Computed values

LDA (VWN) run on CsCl-type RuV finished: density of electronic states g(E) within roughly 0.4 eV on either side of the Fermi level = 1.655 states/eV per atom
r²SCAN+SOC run on WMoRh2 [Pmm2], neutral Mo vacancy, 32-atom cell finished: density of electronic states g(E) within roughly 0.4 eV on either side of the Fermi level = 0.803 states/eV per atom
DFT-r2SCAN run on wolframite-type magnesium molybdate, arsenic substitutional on molybdenum, 1 out of 4 finished: total spin magnetic moment of the cell = 1 μB, largest atomic spin magnetic moment = 0.365 μB
DFT-r2SCAN run on Y8CP3Se3 [R-3m, rhombohedral] finished: density of electronic states g(E) within roughly 0.4 eV on either side of the Fermi level = 0.457 states/eV per atom
HSE06+D3(BJ) run on 4Hb-TaS2 [P63/mmc], Sn substituting for Ta (site 2 of 2), 1 in 12 finished: density of electronic states g(E) within roughly 0.4 eV on either side of the Fermi level = 0.393 states/eV per atom
DFT-r2SCAN run on Nb3In [P4/mmm], (110) surface, 12.0 Å film finished: vacuum work function = 4.65 eV
SevenNet-0 (machine-learned potential) run on Cs2BiCl5 [I4mm], neutral Bi vacancy, 32-atom cell, from the pure elements (remark: doubtful) finished: formation enthalpy = 4.59 eV
DFT-r2SCAN run on ZnTi2N MAX phase, palladium substitutional on zinc, 1 out of 8 finished: cell length a = 2.993 angstrom, lattice parameter c = 13.37 angstrom, average of the 12 shortest interatomic distances from the doping site = 2.894 angstrom, ΔV/V (per-atom volumes) = -0.236 %
DFT-r2SCAN run on HgZn2S3 (mercury zinc sulfide) [R3m, rhombohedral], (11-20) surface plane, 7.8 Å thick finished: theoretical band gap Eg = 2.09 eV
DFT-HSE06 run on Pb4S3Se [Pmmm] finished: theoretical largest eigenvalue gap in the neighborhood of the Fermi level = 0.908 eV, theoretical E_LUMO − E_HOMO = 0.908 eV
DFT-HSE06 run on lanthanum niobate [P2/c, monoclinic] finished: theoretical largest eigenvalue gap in the neighborhood of the Fermi level = 4.913 eV, theoretical E_LUMO − E_HOMO = 4.913 eV [measured: LaNbO4 (monoclinic fergusonite, C2/c): band gap 4.35 eV (powder, UV-vis diffuse reflectance)]
SevenNet-0 (machine-learned potential) run on ordered In0.6Al0.4P0.2As0.8 [Imm2, orthorhombic] finished: bulk modulus B = 53 GPa